Calculated properties

According to GGA-PBEsol, tetragonal zirconium oxysulfide (P4/nmm) (-2% uniaxial strain along [110]) has a lowest ω_opt(Γ) (< 0 if imaginary) of 168.8 1/cm.
According to GGA-PBEsol, diindium pentatelluride (In2Te5) (I4/m) has an electron effective mass of 0.30 m₀.
According to GGA-PBEsol, ordered Sn0.5Si0.5O2 (P2) has a calculated minimum direct energy gap of 2.202 eV.
At the GGA-PBE level, Hf2Zr3C5 (R-3m) (-0.5% biaxial strain in the (10-10) plane) shows a strain perpendicular to the (10-10) plane of 0.256 %.
At the PET-OMAD-S (machine-learned potential) level, Pb3SnSeTe3 (P4/mmm) shows a bulk modulus B_0 of 39 GPa.
At the LDA level, In4NAs3 (R3m) (-2.4% biaxial strain in the (10-10) plane) shows a mean atomic volume of 23.5 Å^3/atom.
At the GGA-PBEsol level, RbMgHBr2 (Pmmm) shows a cell parameter a of 3.856 angstrom, a lattice parameter b of 4.017 angstrom, a cell parameter along the c axis of 7.728 angstrom, a ρ_calc of 3.754 g cm⁻³ and a nearest-neighbor distance averaged over all atoms of 2.557 angstrom.
At the r²SCAN level, WSSe (P-6m2) (+1% biaxial strain in the (0001) plane) shows an orientationally averaged effective hole mass (harmonic average) of 0.643 m₀.
According to GGA-PBEsol, rutile HfO2 (P42/mnm) (+2% uniaxial strain along [110]) has a cell parameter a of 4.862 angstrom, a cell parameter along the c axis of 3.178 angstrom, a ρ_calc of 9.307 g cm⁻³, a nearest-neighbor distance averaged over all atoms of 2.078 angstrom, a min. Hf–1NN distance of 2.071 angstrom and a longest center-to-vertex distance in the Hf coordination polyhedron of 2.114 angstrom. Experiment gives unstrained HfO2 (tetragonal, P42/nmc) a density of 10.01 g/cm³ (high-temperature phase).
According to GGA-PBEsol, Pb3Si5 (C222) has a ΔH_f of 0.28 eV per atom.
According to GGA-PBE, matlockite (PbFCl) has a static relative permittivity of 66.5.
According to WC, CoAg (P-6m2) (-3.6% uniaxial strain along [1-100]) has a D(E) averaged from about 0.2 eV below to about 0.2 eV above E_F of 1.161 states/eV per atom, a Fermi-surface average of v_F of 2.953 10⁵ m/s, a spin polarisation of the electronic states near the Fermi level of -75.22 % and a largest atomic spin magnetic moment of 1.753 Bohr magnetons.
According to GGA-PBE, WGe2SiO8 (Immm) (+2.4% biaxial strain in the (001) plane) has a cell parameter a of 6.110 angstrom, a lattice parameter b of 6.428 angstrom, a cell parameter along the c axis of 6.321 angstrom, a ρ_calc of 6.490 g cm⁻³, a nearest-neighbor distance averaged over all atoms of 1.895 angstrom and a min. O–1NN distance of 1.846 angstrom.
According to r²SCAN, NiCu2Sn (P-6m2) has a ρ_calc of 8.042 g cm⁻³, a nearest-neighbor distance averaged over all atoms of 2.419 angstrom, a cell parameter a of 3.884 angstrom, a cell parameter along the c axis of 4.813 angstrom and a ⟨d_NN⟩ (Ni site, 6-fold coordination) of 2.519 angstrom.
According to PBE+D4, magnesium iodide (MgI2) (R-3m) (remark: without LO-TO splitting) has a highest Γ-point phonon frequency of 266 1/cm.
According to GGA-PBE, GaInAsSb (Pmm2) (+2% uniaxial strain along [010], other dimensions held) has a strain energy of 3.080 meV/atom and a σ_uniaxial (tensile > 0) of 1.682 GPa.
At the GGA-PBE level, chalcopyrite lithium indium telluride (I-42d) shows a mean atomic volume of 34.1 Å^3/atom.
According to GGA-PBE, cubic K2SnBr6 (Fm-3m) (remark: without LO-TO splitting) has a highest Γ-point phonon frequency of 202 1/cm.
At the revPBE level, ordered Sc0.5Al0.5N (R-3m) shows a ΔH_f of -1.32 eV per atom.
At the r²SCAN level, Ti2CN (Pmm2) shows a longest center-to-vertex distance in the C coordination polyhedron of 2.183 angstrom.
According to LDA, ordered Hf0.25Zr0.75N (P-3m1) (P-3m1 order with 12% unlike pairs) (remark: doubtful: it includes the strain energy of another functional's geometry) has a ΔH_f of -2.38 eV per atom.
According to AM05, scandium niobate (ScNbO4) (P-4m2) has a ΔH_f of -2.93 eV per atom.
At the GGA-PBEsol level, Ti2Ag (I4/mmm) shows a ρ_calc of 6.810 g cm⁻³, a nearest-neighbor distance averaged over all atoms of 2.805 angstrom, a cell parameter a of 2.890 angstrom, a cell parameter along the c axis of 11.88 angstrom and a ⟨d_NN⟩ (Ti site, 12-fold coordination) of 2.848 angstrom. Experiment gives it a = 2.95 Å (MoSi2 type (C11b)).
According to GGA-PBE, Ti2SeS (Imm2) (+1.5% biaxial strain in the (100) plane) has a mean atomic volume of 16.4 Å^3/atom.
At the r²SCAN+rVV10 level, NbFe6Ge6 (P6/mmm) (spins alternating (0001) planes) shows a net magnetic moment μ of 0.00 Bohr magnetons per atom.
At the LDA level, NaAgCuF4 (Pc) (+2.25% shear strain between [010] and [001]) shows a nearest-neighbor distance averaged over all atoms of 1.995 angstrom, a min. F–1NN distance of 1.885 angstrom and a longest center-to-vertex distance in the F coordination polyhedron of 1.909 angstrom.
According to MACE-MPA-0 (machine-learned potential), La2GaAlS6 (C2/m) has a ΔH_f of -1.41 eV per atom.
According to PET-OMAD-S (machine-learned potential), In5Ga2PAs6 (R3m) has a ΔH_f of -0.21 eV per atom.
At the LDA level, BiCuTeO (P4/nmm) shows a mean atomic volume of 18.6 Å^3/atom.
At the LDA level, ordered HfS0.5Se1.5 (P3m1) (remark: doubtful: it includes the strain energy of another functional's geometry) shows a ΔH_f of -1.42 eV per atom.
At the SevenNet-0 (machine-learned potential) level, Mg2Pb (Fm-3m) shows a mean atomic volume of 27.7 Å^3/atom. In the lab, Mg2Pb (Fm-3m) shows a volume of 26.38 Å³/atom (293 K, diffraction).
According to LDA, hexagonal InGaO3 (P63/mmc) has an orientationally averaged effective hole mass (harmonic average) of 1.596 m₀.